Simulation summary

NaAlSSe (space group R3m) by DFT (LDA) → lattice constant a 3.602 Å, unit-cell parameter c 19.83 Å, density 3.599 g/cm3, mean distance to the closest neighbouring atom 2.554 Å, shortest interatomic distance d_min 2.450 Å
SnSiGe2 (space group P3m1) by DFT-PBE → lattice constant a 4.178 Å, unit-cell parameter c 20.51 Å
cristobalite SiO2 (space group P4_12_12) by DFT (LDA) → lattice constant a 4.929 Å, unit-cell parameter c 6.838 Å, density 2.402 g/cm3, mean distance to the closest neighbouring atom 1.610 Å, shortest interatomic distance d_min 1.610 Å [lab value: a = 4.969, c = 6.926 Å (powder, 303 K, diffraction), density 2.3 g/cm³ (cristobalite, listed as specific gravity)]
NiBe4Si (space group F-43m) by DFT-PBEsol → lattice constant a 5.930 Å
delafossite CuScO2 (space group R-3m) by DFT-PBEsol → lattice constant a 3.207 Å, unit-cell parameter c 16.98 Å [lab value: a = 3.22, c = 17.099 Å (delafossite)]
Y2Se3, sheet by DFT-PBE → lattice constant a 4.152 Å, separation of the outermost nuclei along the surface normal 6.482 Å
Ru2GaAl (space group P4/mmm) by DFT-PBEsol → lattice constant a 2.984 Å, unit-cell parameter c 5.961 Å, density 9.347 g/cm3, mean distance to the closest neighbouring atom 2.582 Å, shortest interatomic distance d_min 2.580 Å
orthorhombic GeS (space group Pnma), S-site Te (Te_S), 1 out of 16 by rev-vdW-DF2 → lattice constant a 10.70 Å, lattice constant b 3.706 Å, unit-cell parameter c 4.349 Å, average bond length at the dopant site (3 nearest neighbors) 2.753 Å, volume change per atom 2.789 %
CuAl (space group P-6m2) by DFT-PBE → lattice constant a 2.786 Å, unit-cell parameter c 4.089 Å
Zn2CdMgO4 (space group P1) by DFT-PBEsol → lattice constant a 3.303 Å, lattice constant b 5.737 Å, unit-cell parameter c 5.754 Å
H5As3O10 (space group P-1) by r2SCAN+D3(BJ) → lattice constant a 4.681 Å, lattice constant b 5.650 Å, unit-cell parameter c 7.122 Å [lab value: a = 7.27, b = 5.7, c = 4.67 Å (on the paper's own axes)]
SrBaLi2F6 (space group P4/mmm) by DFT-PBEsol → lattice constant a 3.895 Å, unit-cell parameter c 7.787 Å